DFT results

Calculations on C₄H₁₀Cl₂N₆O₄Zn (P2₁/c, No. 14) (at 4 GPa) with DFT-PBEsol yield a calculated lowest direct band-gap energy E_dir of 4.529 eV. Calculations on CsGaTe₂ (Ama2, No. 40) with HLE17 yield a calculated lowest direct band-gap energy E_dir of 1.988 eV. With rVV10, we obtain for C₈H₆N₂O₂S₄ (P-1, No. 2) (at 2 GPa) a calculated lowest direct band-gap energy E_dir of 0.907 eV. With PBEsol0, we obtain for CsKSnF₆ (P312, No. 149) a calculated lowest direct band-gap energy E_dir of 8.524 eV. Calculations on CH4N2Se (Pmc21) (+1.8% shear strain between [100] and [001]) with DFT-r2SCAN yield a calculated lowest direct band-gap energy E_dir of 3.291 eV. With HSE06+D3(BJ), we obtain for WSI₄ (P-1, No. 2) a calculated lowest direct band-gap energy E_dir of 1.276 eV, a harmonic mean of the directional hole effective masses of 1.025 mₑ and a median energy of optical transitions of 2.906 eV. Calculations on Bi₇SbS₁₂ (Pm, No. 6) with rev-vdW-DF2 yield a calculated lowest direct band-gap energy E_dir of 1.244 eV. With vdW-DF-cx, we obtain for LiCu₂InTiSe₄ (P-42m, No. 111) a calculated lowest direct band-gap energy E_dir of 1.434 eV. With TM, we obtain for AlGaS₂Te (Pmm2, No. 25) (+1.5% shear strain between [100] and [001]) a calculated lowest direct band-gap energy E_dir of 2.576 eV. With HISS, we obtain for MgMoO₄ (C2/c, No. 15) a calculated lowest direct band-gap energy E_dir of 4.873 eV. Experiment gives MgMoO4 (C2/m) an optical gap of 4.97 eV (the energy at which the edge's Urbach tails converge, from 100 to 500 K, by optical absorption, on a single crystal). Calculations on AgHg₂AlSe₄ (I-42m, No. 121) with DFT-HSE06 yield a calculated lowest direct band-gap energy E_dir of 0.973 eV. With r²SCAN+D3(BJ), we obtain for C3Se2 (Cmce) a calculated lowest direct band-gap energy E_dir of 1.615 eV.